DFT results

In the lab, TiMgO3 (R-3) shows a volume of 10.25 Å³/atom (diffraction). When geikielite (TiMgO3) (No. 148) is calculated with rigid-ion Morse (force field), the atomic volume is 10.6 Å³/atom.
When FeMnNb4Ta4 (No. 65) is calculated with WC, the D(E) averaged from about 0.2 eV below to about 0.2 eV above E_F is 0.791 states/eV per atom.